DFT results

* AlAsO4 (aluminum arsenate) (I-4), +3% biaxial strain in the (001) plane: CHGNet 0.3.0 (machine-learned potential) volume 17.5 Å³/atom [expt.: unstrained AlAsO4 (P3121): volume 13.68 Å³/atom (diffraction)]
* ordered CaS0.25Se0.5Te0.25 (P-4m2): PBEsol volume 31.8 Å³/atom
* potassium lutetium selenide (KLuSe2) (P-3m1): CAM-B3LYP volume 28.8 Å³/atom
* CuPSe (Pmn21): r²SCAN volume 17.7 Å³/atom
* SrCoAl6 (P4/mmm): PBEsol volume 18.6 Å³/atom
* BaMgGa3 (F222): HSEsol volume 23.0 Å³/atom
* Nb-Pt compound NbPt (P4/mmm): PBEsol volume 15.8 Å³/atom
* potassium lead sulfide (K2Pb2S3) (C2/m): BEEF-vdW volume 34.7 Å³/atom
* ordered Mg0.25Zn0.75S0.5Se0.5 (R3m): r2SCAN+rVV10 volume 21.6 Å³/atom
* t-zirconia, +1% uniaxial strain along [100]: PBEsol volume 11.1 Å³/atom [expt.: unstrained ZrO2 (P42/nmc): volume 11.13 Å³/atom (diffraction)]
* MgCd3Se4 (R3m): r²SCAN volume 28.2 Å³/atom
* ordered Mg0.5Cd0.25Zn0.25Se (R3m): PBEsol volume 25.7 Å³/atom
* KMg4SbBi2 (P4/mmm), +0.8% uniaxial strain along [001]: PBEsol volume 30.9 Å³/atom
* yttrium scandium carbide (YScC) (P2/m), +2.4% uniaxial strain along [010]: r²SCAN volume 20.7 Å³/atom
* magnesium platinum phosphide (MgPt5P) (P4/mmm): r2SCAN+rVV10 volume 15.1 Å³/atom
* MnGe (manganese monogermanide) (P6/mmm): LDA volume 14.1 Å³/atom